First-principles data

Within PBEsol, NiAgCu₄Al₂ [R3m] (ε_[112̄0] = -1.6%, uniaxial) is found to have an electronic DOS in a window of about ±0.2 eV centered on the Fermi energy of 0.303 states/eV per atom, an energy difference ΔE with respect to the unstrained lattice of -0.136 meV atom⁻¹ and a uniaxial stress (tension positive) of 0.153 GPa. ZrWS₂ [Pmm2] (ε_[010] = -2%, uniaxial) was studied in GFN1-xTB (tight binding) (remark: doubtful: it relaxed to a cell whose proportions differ from the given one's by over 8%), where its electronic DOS in a window of about ±0.2 eV centered on the Fermi energy equals 0.824 states/eV per atom, its mean magnitude of the group velocity on the Fermi surface equals 2.061 10⁵ m/s, its energy difference ΔE with respect to the unstrained lattice equals 2.748 meV atom⁻¹ and its uniaxial stress (tension positive) equals -2.115 GPa. Hf₂SiN₄ [R3m] was studied in GLLB-SC (remark: doubtful), where its hole effective mass (harmonic mean over directions) equals 0.822 m_e. α-gallium phosphate was studied in SCAN (remark: doubtful: it includes the strain energy of another functional's geometry), where its total-energy difference E − E_C2221 equals -9.49 meV atom⁻¹. Ni₂FeNbO₆ [R3] was studied in PBE+U, where its heat of formation equals -1.98 eV/atom. octalithium stannate [R3̄] was studied in PBEsol, where its unit-cell edge length a equals 5.457 Å, its unit cell dimension c equals 15.28 Å, its crystal density equals 3.418 g/cc and its mean nearest-neighbor separation equals 1.923 Å. When it is measured, a = 5.46, c = 15.28 Å (X-ray diffraction). Within MACE-MPA-0 (machine-learned potential), CsRbCl₈ [Pc] (-0.75% (100) biaxial strain) is found to have a volume per atom of 34.9 A^3/atom. nickel oxide [Fm3̄m] (at 15 gigapascals) was studied in PBE (remark: doubtful), where its unit-cell edge length a equals 4.075 Å, its crystal density equals 7.332 g/cc, its mean nearest-neighbor separation equals 2.038 Å, its shortest O–neighbor distance in the first coordination shell equals 2.038 Å, its longest O–neighbour distance in the first coordination sphere equals 2.038 Å and its relative change in volume ΔV/V0 equals -6.060 %. Experimentally, NiO (Fm-3m) at ambient pressure has a = 4.17 Å (powder XRD) and a density of 6.79 g/cm³ (298 K).